DFT results

Zr-Co-Al compound ZrCoAl5 in P4/mmm by PBEsol → atomic volume 15.8 Å³ per atom
cesium copper palladium iodide (Cs2CuPdI5) in Pmm2 by r2SCAN+rVV10 → atomic volume 38.1 Å³ per atom
PtGe2 in Pa-3 by r²SCAN → atomic volume 18.6 Å³ per atom [experiment: PtGe2 (Pnnm): volume = 17.39 Å³/atom (diffraction)]
titanium niobium sulfide (TiNbS6) in Pm by r2SCAN+D4 → atomic volume 19.0 Å³ per atom
Zr2HIBr5 in Amm2 by optB86b-vdW → atomic volume 29.0 Å³ per atom
LaNiZnSi2 in I-4m2 by r²SCAN → atomic volume 17.1 Å³ per atom
Mg-Pd-Sn compound MgPd2Sn in Fm-3m by r²SCAN → atomic volume 16.8 Å³ per atom
Y-Th compound YTh3 in P-6m2 by PBEsol → atomic volume 30.5 Å³ per atom
copper scandium telluride (CuScTe2) in P3m1 by r²SCAN → atomic volume 25.9 Å³ per atom
osmium iridium beryllium silicide (OsIrBe2Si) in P4/nmm by r²SCAN → atomic volume 11.4 Å³ per atom
yttrium copper oxide (YCuO2) in P4/nmm by r²SCAN → atomic volume 12.5 Å³ per atom
CaCu5-type LaNi5 in P6/mmm by PBEsol → atomic volume 13.7 Å³ per atom [experiment: volume = 14.42 Å³/atom (diffraction)]
ScTa3C4 in Pm-3m by PBEsol → atomic volume 11.1 Å³ per atom
NaCaIBr2 in C2/m by r2SCAN+rVV10 → atomic volume 34.1 Å³ per atom
cesium uranium tantalum oxide (CsUTaO6) in Pnma by r²SCAN → atomic volume 17.5 Å³ per atom
Li7Cu4Si4 in P-43m by r²SCAN → atomic volume 12.8 Å³ per atom